Simulation summary

Compound & Space group & observed & Method & Remark & Highest zone-center phonon frequency [cm-1] \\
\hline
YPaTe$_4$ & R$\bar{3}$m, rhombohedral & - & r2SCANh & without LO-TO splitting & 134 \\
α-Zn2V2O7 & C2/c & - & HSE06 & without LO-TO splitting & 1016 \\
Li$_2$Ti$_4$O$_9$ & C2/m, monoclinic & - & HSE06 & without LO-TO splitting & 962 \\
K$_2$MnV$_2$O$_7$ & P$\bar{4}$2$_1$m, tetragonal & - & r2SCAN+U & without LO-TO splitting & 928 \\
scheelite-type BaMoO$_4$ & I4$_1$/a, tetragonal & highest zone-centre phonon 892 cm⁻¹ (spontaneous Raman) & B3LYP & without LO-TO splitting & 913 \\
Zn$_3$Ta$_2$O$_8$ & C2/c, monoclinic & - & r2SCAN0 & without LO-TO splitting & 858 \\
KTbO2 & R-3m & - & r2SCANh & without LO-TO splitting & 486 \\
Ga$_2$TeS$_2$ & I4$_1$md, tetragonal & - & r2SCAN & without LO-TO splitting & 383 \\